HSE06@PBE run on Rb2KAsCl3F3 (No. 42) finished: theoretical VBM–CBM gap = 4.60 eV
HSE06@PBE run on HfSnSe4 (No. 12) finished: theoretical VBM–CBM gap = 0.97 eV
hybrid DFT (HSE06) run on alpha-NaS (P-62m), (10-10) surface, 4.4 Å film finished: theoretical VBM–CBM gap = 2.29 eV
r2SCAN+rVV10 run on HfZr2N3 (No. 164), (10-10) surface plane, 11.1 Å thick finished: theoretical VBM–CBM gap = 0.00 eV
HSE06@PBE run on Cs2CaHgF6 (No. 225) finished: theoretical VBM–CBM gap = 5.34 eV
DFT (PBEsol) run on Ca2Pd3AuSi4 (No. 21) finished: theoretical VBM–CBM gap = 0.00 eV
HSE06@PBE run on ordered Ge0.5Si0.5O2 (No. 65), (010) surface plane, 6.1 Å thick finished: theoretical VBM–CBM gap = 4.24 eV
PBEsol+D3(BJ) run on rhombohedral bismuth iodide (No. 148), 2D sheet, number of layers: 1 finished: theoretical VBM–CBM gap = 2.51 eV; vs lab value: BiI3 (6-layer polytype, R-3): band gap = 2.8 eV (film, 1 layer, scanning tunnelling spectroscopy)
DFT (PBEsol) run on tetragonal STO finished: theoretical VBM–CBM gap = 1.92 eV; vs lab value: band gap = 3.2 eV (single crystal, 4.2 K, spectroscopic ellipsometry)
HSE06@PBE run on alpha-zirconium nitride bromide finished: theoretical VBM–CBM gap = 3.12 eV
DFT (r2SCAN) run on TaW2 (Fmmm) finished: theoretical VBM–CBM gap = 0.00 eV
DFT (r2SCAN) run on K2Na2OI2 (I4/mmm) finished: theoretical VBM–CBM gap = 2.00 eV
rVV10 run on WMoTeS3 (No. 156) finished: theoretical VBM–CBM gap = 0.44 eV
DFT (PBEsol) run on SnPb5O8 (No. 94) finished: theoretical VBM–CBM gap = 1.39 eV
DFT (r2SCAN) run on face-centered cubic aluminum, (110) surface plane, 5.6 Å thick finished: theoretical VBM–CBM gap = 0.00 eV; vs lab value: bulk Al (Fm-3m): band gap = 0 eV (a metal, no gap)
HSE06@PBE run on tin tetrafluoride (SnF4) (No. 139), 2D sheet, number of layers: 1 finished: theoretical VBM–CBM gap = 6.61 eV
DFT (PBEsol) run on gamma-P3N5 (Imm2), (100) surface, 5.2 Å film finished: theoretical VBM–CBM gap = 0.97 eV; vs lab value: P3N5 (amorphous): optical gap = 5.1 eV (film, approximate value)
PBEsol0 run on HfZrSi2O8 (No. 119) finished: theoretical VBM–CBM gap = 7.35 eV
WC run on BaAl2Si2 (No. 62) finished: theoretical VBM–CBM gap = 0.00 eV
HSE06@PBE run on aluminium tantalate (AlTaO4) (No. 109) finished: theoretical VBM–CBM gap = 4.60 eV
r2SCAN+rVV10 run on VHfS4 (P2/m), sheet, 2 layers finished: theoretical VBM–CBM gap = 0.00 eV
vdW-DF run on β-GaAlO3 (No. 12), (100) surface plane, 17.7 Å thick finished: theoretical VBM–CBM gap = 3.10 eV; vs lab value: GaAlO3 (alloy, R-3c): band gap = 6.45 eV (film, XPS energy-loss onset)
LDA (VWN) run on CoFe (No. 65), (100) surface plane, 9.7 Å thick finished: theoretical VBM–CBM gap = 0.00 eV; vs lab value: bulk CoFe (phase not stated): band gap = 0 eV (metallic, no gap)
DFT (PBE) run on MgZnSi2N4 (No. 7) finished: theoretical VBM–CBM gap = 3.56 eV
DFT (LDA) run on Ca4SiI4 (No. 215) finished: theoretical VBM–CBM gap = 0.48 eV
DFT (r2SCAN) run on Zr2S2TeSe, 2D sheet finished: theoretical VBM–CBM gap = 0.28 eV
PBE+D3(BJ) run on LiMgAs (No. 129), (100) surface plane, 9.8 Å thick finished: theoretical VBM–CBM gap = 0.00 eV
hybrid DFT (HSE06) run on In2AlPSb2 (No. 8), (010) surface plane, 6.6 Å thick finished: theoretical VBM–CBM gap = 0.86 eV
DFT (PBE) run on NaMnF4 (P21/c) finished: theoretical VBM–CBM gap = 1.29 eV
DFT (LDA) run on trirutile-type magnesium tantalate, (001) surface plane, 18.4 Å thick finished: theoretical VBM–CBM gap = 2.56 eV; vs lab value: bulk MgTa2O6 (P42/mnm): band gap = 4.28 eV (absorption edge in optical transmission)
DFT (PBE) run on Ta2NbCo9 (P-3m1), (0001) surface, 18.9 Å film finished: theoretical VBM–CBM gap = 0.00 eV
DFT (PBE) run on rock-salt potassium chloride finished: theoretical VBM–CBM gap = 5.08 eV; vs lab value: band gap = 8.1 eV (threshold of recombination-luminescence excitation)